Calculated properties

Calculations on Zr$_{3}$Pt$_{2}$Se$_{10}$ (space group C2/m) with r2SCAN+D3(BJ) yield a volume of 24.3 Å3/atom. Calculations on MnS2 (space group P42/mnm) with PBEsol yield a D$_{calc}$ of 4.228 g/cc, an average nearest-neighbor distance of 2.240 Å, an a-axis lattice constant of 5.293 Å, a c-axis length of 3.338 Å and a ⟨d$_{NN}$⟩ (S site, 3-fold coordination) of 2.243 Å. Experimentally, MnS2 (pyrite, Pa-3) has a density of 3.4835 g/cm³ (293 K, X-ray lattice constant). Calculations on CuNCO (space group Cm) with TASK (remark: doubtful) yield a directional harmonic mean hole mass ⟨1/m$_{h}$*⟩⁻¹ of 3.960 m0. Calculations on CoPSe (space group P21/c) with HSEsol yield a calculated min. direct gap of 1.477 eV. With MACE-MPA-0 (machine-learned potential), we obtain for K2BaMnV2O8 (space group P-3m1) (-2% biaxial strain in the (11-20) plane) a volume of 15.3 Å3/atom. In the lab, unstrained K2BaMnV2O8 (P-3m1) shows a volume of 15.02 Å³/atom (293 K, diffraction). With PBEsol+SOC, we obtain for EuPd$_{5}$ (space group P6/mmm) ((0001) biaxial strain, ε = +0.5%) a magnetization M of 1.08 Bohr magnetons per atom. With r²SCAN, we obtain for Fe$_{3}$NiS$_{6}$ (space group R$\bar{3}$) (remark: doubtful) a magnetization M of 0.60 Bohr magnetons per atom. Calculations on C$_{6}$H$_{12}$N$_{2}$O$_{4}$ (space group P$\bar{1}$) (P = 2 GPa) with HSE06+D3 yield a calculated min. direct gap of 4.856 eV. With MACE-MPA-0 (machine-learned potential), we obtain for RuPtPdSi$_{3}$ (space group P4mm) (remark: doubtful: it relaxed to a cell whose proportions differ from the given one's by over 8%) an E$_{form}$ of -0.37 eV/atom. Calculations on ErTaO4 (space group P2/c) with HSE06 yield a magnetization M of 0.50 Bohr magnetons per atom. With SCAN+rVV10, we obtain for SrAgGa$_{3}$ (space group I4mm) an E$_{form}$ of -0.45 eV/atom. With PBEsol, we obtain for Na$_{2}$ScCrO$_{4}$ (space group P2/m) (remark: doubtful) an electron band mass of 1.30 m0. Calculations on SrPdSb$_{3}$ (space group I4mm) with r2SCAN+rVV10+SOC yield a volume of 27.0 Å3/atom. With GFN1-xTB (tight binding), we obtain for WNb$_{2}$S$_{6}$ (space group P$\bar{6}$m2) (P = 1 GPa) (remark: doubtful: it relaxed to a cell whose proportions differ from the given one's by over 8%) a density of states within about 0.2 eV of the Fermi energy of 0.534 states/eV per atom. With r²SCAN, we obtain for SrAsP (space group Pna2$_{1}$) (remark: doubtful: two programs disagree under PBEsol) an electron band mass of 0.79 m0. With PET-MAD-S 1.6 (machine-learned potential), we obtain for K$_{5}$AgO$_{2}$Se (space group P4/mmm) an elastic constant C$_{44}$ of 2.69 GPa, a VRH Poisson's ratio of 0.369, a longitudinal sound speed in the polycrystalline material of 3.689 km s⁻¹, an isotropic aggregate V$_{S}$ of 1.679 km s⁻¹ and a Debye temperature from elastic wave velocities of 185.2 K.